Computed values

We ran AM05 on ordered Ta0.25Nb0.75C in Pmm2 and found that its average DOS within approximately ±0.2 eV of the Fermi level is 0.455 states/eV per atom.
When CrBr2 in P42/mnm is calculated with LDA (VWN), the magnetic moment per atom is 1.33 μB/atom.
In the lab, unstrained MgO (Fm-3m) shows a volume of 9.34 Å³/atom (diffraction). When h-MgO in P63/mmc (-2.4% biaxial strain in the (11-20) plane) is calculated with SCAN, the cell volume per atom is 10.6 Å^3/atom.
We ran PET-OMat-S (machine-learned potential) on O3W in P4/nmm (+1.5% uniaxial strain along [001]) (remark: doubtful) and found that its total energy per atom referenced to zero strain is 2.263 meV per atom and its uniaxial tensile stress (negative in compression) is 2.875 GPa.